Crystal & Symmetry & Case & Theory & Result & measured \\
\hline
TiPt4S3Se7 & P3m1 & point defect I_S (site 1 of 3), 1 of 9 replaced & HSEsol & density of states within about 0.4 eV of the Fermi level 0.193 states/eV per atom & - \\
MgIr2 & P63/mmc & - & r²SCAN+SOC & density of states within about 0.4 eV of the Fermi level 0.674 states/eV per atom & - \\
monoclinic AgCNS & - & - & DFT-HSE06 & theoretical band gap 3.9 eV & AgCNS (C2/c): band gap 3.4 eV (powder, nanostructure, diffuse reflectance) \\
ordered GeSe0.75Te0.25 & P21/m & - & DFT-HSE06 & theoretical smallest direct gap 1.173 eV; hole mass (harmonic mean over directions) 0.432 m_e & - \\
WPt12 & Im-3 & point defect H_i (q = 0), 26-atom supercell & DFT-r2SCAN & largest shift of a host atom 0.023 Å & - \\
Ti4Ni2P3 (0 1 0) & Amm2 & 10.7 Å slab & HSEsol & theoretical band gap 0.0 eV & - \\
ZrCoGe (0 1 0) & Pnma & 5.8 Å slab & r²SCAN+rVV10 & density of states within about 0.2 eV of the Fermi level 0.649 states/eV per atom & - \\
ZrPtSSe3 & Pm & - & r²SCAN+D3(BJ)-ATM & volume 23 Å³/atom & - \\